DFT results

Within DFT (r2SCAN), Zr₂VSi₂(100) (P4/mbm, No. 127) (9.9 Å thick layer) is found to have a theoretical bandgap of 0.00 eV.
Within hybrid DFT (HSE06), a (110) film of Ca5PdAu4 (about 8 Å thick, with Cu for the outermost Au) is found to have an electron work function of 2.80 eV.
BaNiSi(100) (P4/nmm, No. 129) (10.0 Å thick layer) was studied in DFT (r2SCAN), where its average distance from each atom to its closest neighbor equals 2.553 Å, its film thickness measured between the outermost atomic centers equals 8.495 Å and its shortest interatomic distance d_min equals 2.206 Å.
Within DFT (r2SCAN), Sr₄Pd₈InGa₃ (Fmm2, No. 42) is found to have a volumetric mass density of 7.065 g/cm3, an average distance from each atom to its closest neighbor of 2.721 Å, a unit-cell parameter a of 8.798 Å, a b of 13.87 Å, a c-axis lattice parameter of 11.76 Å and an average distance d_avg from In to the 6 nearest atoms of 2.712 Å.
MoCoP(100) (Pnma, No. 62) (11.5 Å thick layer) was studied in HISS, where its theoretical bandgap equals 0.00 eV.
Cu₄Si (I4/m, No. 87) was studied in PET-OMat-S (machine-learned potential), where its bulk modulus K equals 139 GPa.
Cd₄SSe₂Te(100) (I4̄2m, No. 121) (15.3 Å thick layer) was studied in HISS (remark: doubtful: the cell's symmetry or starting geometry may have kept it from a lower structure), where its theoretical bandgap equals 1.25 eV.
A neutral Ti vacancy in TiP2S6 (R3) (36-atom cell) was studied in r2SCAN+D3(BJ), where its average outward breathing displacement of the defect's nearest neighbours equals 0.194 Å and its maximum displacement of a host atom from its unrelaxed position equals 0.321 Å.
Within DFT (LDA), Pb substituting for Zr (15-fold site) in Zr3AlS (Cmcm) (1 in 18) is found to have a D(E) averaged from about 0.4 eV below to about 0.4 eV above E_F of 0.644 states/eV per atom.
A neutral vacancy on the sulfur sublattice (site 2 of 5) in HfSn₃S₅Se₃ (Pm, No. 6) (36-atom supercell, referenced to the pure elements) was studied in PET-OMat-S (machine-learned potential) (remark: doubtful: it includes the strain energy of another functional's geometry), where its E_form equals 2.13 eV.
Within PBEsol+DMFT, rutile VO₂ (P4₂/mnm, No. 136) is found to have a maximum long-time d-shell magnetic moment in the paramagnetic phase of 0.607 μB and a largest equal-time local magnetic moment of any d shell of 1.572 μB.
Within DFT (r2SCAN), a (010) film of Cd4ZnS5 (about 10 Å thick ({110} on the underlying cubic axes), with Se for the outermost S) is found to have a theoretical bandgap of 1.78 eV.
Within DFT-PBEsol, the (10-10) surface of Fr2BiF6 (P-3m1) (11.4 Å film) is found to have an E_surf of 0.13 J/m^2.
Bi2Se2Te (R3m) was studied in PBEsol+D3 (remark: doubtful: it includes the strain energy of another functional's geometry), where its formation energy from the elements equals -0.31 eV/atom. In the lab, Bi2Se2Te (R-3m) shows a formation enthalpy of -128 kJ/mol.
Na substituting for K in Fr2KAlCl6 (Fm-3m) (1 in 4) was studied in DFT-PBEsol, where its energy of substitution equals 0.40 eV.
Within hybrid DFT (HSE06), monoclinic ZnMoO₄ is found to have an atomic volume of 11.0 Å³ per atom. Experimentally, ZnMoO4 (P-1) has a volume of 14.27 Å³/atom (diffraction).
Hf4RhCu (P4/mmm) was studied in DFT-PBEsol, where its lowest zone-center optical phonon frequency (negative if imaginary) equals 56.81 1/cm.
A neutral lanthanum-on-platinum antisite (4-fold site) in La₂RuPt₃As₄ (P4̄m2, No. 115) (30-atom simulation cell) was studied in DFT (r2SCAN), where its average outward breathing displacement of the defect's nearest neighbours equals 0.218 Å and its maximum displacement of a host atom from its unrelaxed position equals 0.219 Å.
Within hybrid DFT (HSE06), scandium on the lutetium site in β-Lu₂Si₂O₇ (16.7% Sc-doped) is found to have a unit-cell parameter a of 6.720 Å, a b of 8.804 Å, a c-axis lattice parameter of 4.720 Å, an average nearest-neighbor distance at the 6-coordinate dopant site of 2.128 Å and a relative variation of the volume per atom of -1.667 %.
Within DFT-PBEsol, strontium on the titanium site in anatase (TiO₂) (substituted fraction x = 1/10) (remark: doubtful: the cell's symmetry or starting geometry may have kept it from a lower structure) is found to have a theoretical largest eigenvalue gap in the neighborhood of the Fermi level of 1.901 eV and a theoretical HOMO-LUMO energy gap ΔE_HL of 1.901 eV. In the lab, undoped TiO2 (anatase, I41/amd) shows a band gap of 3.2 eV.
Indium on the tin site in Zr₅ZnSn₃ (P6₃/mcm, No. 193) (substituted fraction x = 1/12) was studied in WC (remark: doubtful: it includes the strain energy of another functional's geometry), where its energy of substitution equals 0.91 eV.
A neutral vacancy on the sulfur sublattice (next to 1 Be, 1 Cd and 2 Zn) in Be₂Cd₂Zn₃S₇ (Cm, No. 8) (42-atom simulation cell) was studied in evGW@r2SCAN, where its theoretical largest eigenvalue gap in the neighborhood of the Fermi level equals 3.616 eV and its theoretical HOMO-LUMO energy gap ΔE_HL equals 3.616 eV.
Within DFT-PBEsol, vanadium on the hafnium site in HfNiP (Pnma, No. 62) (substituted fraction x = 1/8) is found to have a D(E) averaged from about 0.4 eV below to about 0.4 eV above E_F of 0.538 states/eV per atom.
La₆Co₂N(110) (C2/m, No. 12) (7.5 Å thick layer) was studied in r2SCAN+rVV10+SOC, where its D(E) averaged from about 0.2 eV below to about 0.2 eV above E_F equals 0.977 states/eV per atom.
The (100) surface of HgTl4S2 (P-1) (11.6 Å film) was studied in hybrid DFT (HSE06), where its theoretical smallest direct gap equals 1.845 eV.
Within DFT (r2SCAN), CuGePSe(112̄0) (R3m, No. 160) (9.6 Å thick layer) is found to have an ionization potential (IP) of 4.97 eV.
Zr₄PtGa(100) (I422, No. 97) (10.0 Å thick layer) was studied in DFT (r2SCAN), where its E_surf equals 1.99 J/m^2.
Within DFT (r2SCAN), arsenic on the tin site (site 1 of 2) in La₁₂InSn₃ (P4/mmm, No. 123) (substituted fraction x = 1/6) is found to have a unit-cell parameter a of 5.028 Å, a c-axis lattice parameter of 20.10 Å, an average nearest-neighbor distance at the 12-coordinate dopant site of 3.471 Å and a relative variation of the volume per atom of -1.525 %.
Within PET-MAD-S 1.6 (machine-learned potential), carbon on the tin site in ordered Sn₀.₁₂₅Ge₀.₂₅Si₀.₆₂₅ (Amm2, No. 38) (substituted fraction x = 1/4) is found to have an energy of substitution of 1.08 eV.
Tellurium on the bromine site in Cs₂PtCl₂Br₂ (Pmm2, No. 25) (substituted fraction x = 1/8) was studied in AM05, where its net spin magnetization integrated over the cell equals 1 μB and its largest local magnetic moment (spin contribution) equals 0.333 μB.
Within DFT (r2SCAN), Ba₃NiRu₂Ir₃Sb₄As₂ (C2, No. 5) is found to have an atomic volume of 23.8 Å³ per atom.
Within DFT-PBEsol, ScRhAu₂(100) (I4/mmm, No. 139) (3.9 Å thick layer) is found to have an E_surf of 1.66 J/m^2.